Calculations on Sr3Al2Si2 in Immm with DFT-r2SCAN yield a B0 of 46 GPa.

Calculations on normal spinel ZnFe2O4 with r2SCAN+U yield a shear modulus G of 75 GPa and a tensile modulus of 198 GPa. When ZnFe2O4 (Fd-3m) is measured, the shear modulus is 62.5 GPa (single crystal, Hill average of ultrasonic elastic constants of Watanabe et al.).

Calculations on Mg3ZnS4 in #215 with a calculation of effective masses (r2SCAN on HSE06's structure, without spin-orbit coupling) yield an absolute CBM offset between spin channels of 0.00 eV, a splitting between the lowest and next conduction bands at the conduction band minimum of 0.62 eV, a minimum splitting between the top two valence bands near the VBM of 0.00 eV, an effective hole mass mh* along the direction of smallest mass of 1.37 m_e, a highest hole effective mass in any crystal direction of 1.37 m_e and an abs(Ev↑ − Ev↓) of 0.00 eV.

With DFT-r2SCAN, we obtain for Ni6GeSi in #123 a magnetic moment per atom of 0.00 μB/atom.

With r2SCAN+U, we obtain for SrCa3O4 in #12 a shear modulus G of 74 GPa and a tensile modulus of 180 GPa.

With Boltzmann equation in r2SCAN, we obtain for NaGd4S5 in #166 (temperature: 300) (remark: without scattering by electrons or spins; metallic, and in good metals electrons carry most of the heat; the lattice part leaves out scattering by electrons, so may be too high) an average lattice thermal conductivity at 300 K (r2SCAN) of 7.02 W m-1 K-1, a lowest directional κL at 300 K (r2SCAN, phonon BTE) of 3.00 W m-1 K-1 and a r2SCAN Boltzmann-transport lattice thermal conductivity anisotropy (highest/lowest direction) at 300 K of 3.02.

With DFT-r2SCAN, we obtain for BaIn2Pb6 in #71 a formation energy of -0.16 eV per atom.

Calculations on 1T''-NbTe2 with r2SCAN, from the optical spectrum yield a Drude plasma energy ħω_p of 2.18 eV.

Calculations on Nb2MnB2 in #127 with DFT-r2SCAN yield an atomic volume of 11.5 Å³/atom.

With DFT-r2SCAN, we obtain for CuAlSeS in Cc a magnetic moment per atom of 0.00 μB/atom.

With r2SCAN with independent particles and HSE06's gap, where absorption reaches 1 per μm, we obtain for orthorhombic LaGaO3 in #62 (remark: by direct transitions alone, 0.16 eV above the indirect gap) a photon energy at which the absorption coefficient reaches 1 μm⁻¹ of 5.61 eV.

With DFT-r2SCAN, we obtain for InNbO4 in #12 a mass density of 5.26 g/cm^3, an energy relative to competing phases of 45 meV per atom and a cohesion energy of 5.83 eV per atom.

Calculations on BaIn2Te4 in #66 with DFT-r2SCAN yield an atomic volume of 39.0 Å³/atom.

Calculations on AlAsO4 in #152 with DFT-r2SCAN yield a r2SCAN high-frequency relative permittivity of 2.56.

With DFT-r2SCAN, we obtain for AuScO2 in R-3m an atomic volume of 13.8 Å³/atom.

Calculations on DyTiSi in #129 with DFT-r2SCAN yield an atomic volume of 20.5 Å³/atom.